When an isolated sheet of GeBi$_{2}$Se$_{2}$Te$_{2}$ is calculated with RPBE (remark: doubtful: it includes the strain energy of another functional's geometry), the E$_{f}$ is -0.22 eV/atom. When Bi$_{2}$CrFeO$_{6}$ in R3, #146 is calculated with r²SCAN, the largest on-site spin moment is 4.080 μB. Experiment gives IrTe2 (C2) a volume of 23.77 Å³/atom (100 K, diffraction). When 1T-iridium ditelluride is calculated with WC, the volume is 24.1 A^3/atom. We ran GFN1-xTB (tight binding) on WMo$_{3}$S$_{4}$Se$_{4}$ in Pm, #6 (biaxially strained by -3% in the (001) plane, cell otherwise fixed) (remark: doubtful: it relaxed to a cell whose proportions differ from the given one's by over 8%) and found that its harmonic mean of the directional hole effective masses is 1.272 m0, its E$_{strain}$ is 20.10 meV atom⁻¹ and its direction-averaged in-plane stress σ$_{ip}$ (positive for tension) is -6.119 GPa.